Calculated properties

ScCr2B6 (P6/mmm) by HSE06 -> average volume per atom 8.5 Å³ per atom
SiGe (P-6m2), +1.5% equibiaxial strain in (10-10) by GFN1-xTB (tight binding) -> E_strain 4.623 meV per atom, mean in-plane stress σ∥ (positive = tensile) 2.061 GPa
MnFe2Pt2Ni (P4/mmm) by PBEsol (remark: not the ground state) -> formation enthalpy -0.10 eV atom⁻¹
MnNiGe (P63/mmc), spins parallel by MVS -> max. atomic spin moment ms 3.461 Bohr magnetons
In4ZrTe4 (P-1), +2% uniaxial strain along [001], other dimensions held by B3PW91 -> theoretical lowest direct bandgap 0.609 eV
MgPt4PdSb (P4/mmm), (001) in-plane biaxial strain of +1.5%, no out-of-plane cell relaxation by PBEsol -> density of electronic states g(E) within roughly 0.2 eV on either side of the Fermi level 0.391 states/eV per atom, E_strain 7.742 meV per atom, mean in-plane stress σ∥ (positive = tensile) 5.665 GPa
CH4N2S (P2_1/c) by rVV10 -> average volume per atom 11.6 Å³ per atom [lab value: volume = 11.88 Å³/atom (diffraction)]
CoNi2Ga (P4/mmm), -1% equibiaxial strain in (001) by AM05 -> magnetization M 0.45 μ_B/atom
RbNaMnH6 (F-43m), at the lattice parameters of KNaMnH6 by PBEsol (remark: doubtful) -> hole effective mass mh* harmonically averaged over directions 1.563 m_0
Zr6C2N (P-31m) by OFR2 -> formation enthalpy -0.94 eV atom⁻¹
ZrFeNi6 (P4/mmm) by PBEsol+DMFT -> largest persistent d-electron local moment in the paramagnet 2.687 Bohr magnetons, max. d-shell μ_inst 2.858 Bohr magnetons
HfFeRhAl (F-43m) by r²SCAN -> lattice parameter a 6.114 Å, mass per unit volume 10.59 g/cm³, average nearest-neighbor distance 2.647 Å